## MgZr3As (space group Pm-3m)
HSE06 results
computed bandgap energy: 0.00 eV

## CuAu-ordered GaAlAs2 (space group #115), at a pressure of 8 GPa
HSE06 results
computed bandgap energy: 1.96 eV

## CsKGa2S4 (space group #97)
HSE06 results
computed bandgap energy: 3.97 eV

## AgPS (space group Pnma)
HLE17 results
computed bandgap energy: 0.81 eV

## InSbSe3 (space group #36), uniaxial strain ε = -1.5% along [100]
evGW@r2SCAN results
computed bandgap energy: 0.83 eV
measured: unstrained InSbSe3 (Pnma): band gap 0.92 eV (optical measurement)

## ZrTiMoLi (space group F-43m)
LDA results
computed bandgap energy: 0.00 eV

## TaNO (space group C2/m), -4.5% uniaxial strain along [001]
r2SCAN results
computed bandgap energy: 2.67 eV
measured: unstrained TaNO (C2/m): optical gap 2.15 eV (roughly, at an unstated temperature)

## InGaSbP (space group #129)
LDA results
computed bandgap energy: 0.00 eV

## Cd5SSe4 (space group #119)
HSE03 results
computed bandgap energy: 1.41 eV

## BeMg2Zn2Te5 (space group #160)
r2SCAN results
computed bandgap energy: 2.17 eV

## NiPdAu2In8 (space group I4/mmm), on the lattice of NiPdAu2Sn8
BEEF-vdW results
computed bandgap energy: 0.00 eV

## rock-salt yttrium phosphide (space group #225)
MS2 results
computed bandgap energy: 0.00 eV
measured: band gap 1.0 eV

## Sn3SSe5 (space group #156)
HSE06 results
computed bandgap energy: 0.97 eV
measured: Sn3SSe5 (alloy, P-3m1): optical gap 1.41 eV (300 K, piezoreflectance)

## gamma-Ge3N4 (space group Fd-3m), at 5 GPa
HSE06 results
computed bandgap energy: 3.52 eV

## InBiO3 (space group R-3), at 2 GPa
r2SCANh results
computed bandgap energy: 2.87 eV

## In4PAsSb2 (space group Pmm2), -0.5% biaxial strain in the (001) plane
PBEsol results
computed bandgap energy: 0.00 eV

## Pd5AgS (space group #123), keeping the Pd5AgSe lattice
HISS results
computed bandgap energy: 0.00 eV

## HfGaSe (space group P4/nmm)
SCAN results
computed bandgap energy: 0.00 eV

## CsKNaSb (space group P-3m1)
LDA results
computed bandgap energy: 0.34 eV

## Ti8FeRuPd2 (space group #139)
HSE06 results
computed bandgap energy: 0.00 eV

## CsNaCdO2 (space group #12)
HISS+SOC results
computed bandgap energy: 3.18 eV

## Cr2NiPt5 (space group I4/mmm)
PBEsol+DMFT results
computed bandgap energy: 0.00 eV

## CdZn3Te4 (space group #6)
r2SCAN results
computed bandgap energy: 1.49 eV

## Rb2SnH6 (space group #225)
PBEsol results
computed bandgap energy: 1.20 eV

## ZnGa2GeN4 (space group #25), keeping the ZnGa2SnN4 lattice
HSE06 results
computed bandgap energy: 1.30 eV
measured: unstrained ZnGa2GeN4 (alloy, P63mc): band gap 3.02 eV

## AgAl7 (space group #65)
HISS results
computed bandgap energy: 0.00 eV

## MgGa2HfO6 (space group R3), +1.2% uniaxial strain along [11-20]
HSE06 results
computed bandgap energy: 5.39 eV

## SnBrI3 (space group P21), at 3 GPa
CAM-B3LYP results
computed bandgap energy: 4.50 eV

## SnSiGe2 (space group #25), at a pressure of 1.5 GPa
HSE06 results
computed bandgap energy: 0.22 eV

## K2Li4BiAs (space group #25)
optB88-vdW results
computed bandgap energy: 0.34 eV

## rock-salt tin selenide (space group #225), uniaxial strain ε = +2.4% along [110]
HSE12s results
computed bandgap energy: 0.00 eV
measured: unstrained SnSe (orthorhombic distorted rocksalt): band gap 0.9 eV

## MgAl (space group #47)
HSE12 results
computed bandgap energy: 0.00 eV
measured: MgAl (phase not stated): band gap 0 eV (metallic, no gap)